Simulation summary

## CuPtNi$_{2}$Al$_{2}$ (No. 38), +1.6% [001] uniaxial strain, lateral dimensions fixed
r²SCAN results
electronic DOS in a window of about ±0.2 eV centered on the Fermi energy: 0.418 states/eV per atom
strain energy per atom: 2.449 meV atom⁻¹
longitudinal stress in uniaxial tension (+) or compression (−): 3.786 GPa

## UVC$_{2}$ (No. 62), uniaxial strain ε = +0.75% along [001]
r²SCAN results
lattice parameter a: 5.542 angstrom
b: 3.182 angstrom
cell length c: 10.81 angstrom
mass density: 10.90 g/cm^3
average nearest-neighbour interatomic distance: 2.150 angstrom
d$_{min}$(C–first shell): 2.058 angstrom
experiment: UVC2 (Pnma): a = 5.523, b = 3.25, c = 10.714 Å (on the paper's own axes)

## Sr$_{2}$HfNiO$_{6}$ (No. 123), -2.25% biaxial strain in (110), no Poisson relaxation
PET-OMat-S (machine-learned potential) results
strain energy per atom: 13.81 meV atom⁻¹
average in-plane stress (σ$_{xx}$ + σ$_{yy}$)/2 (tensile > 0): -7.986 GPa

## Sc2Si4O11 (P-1), at 1.5 GPa
HSE06+D3(BJ) results
computed band gap E$_{g}$: 6.0 eV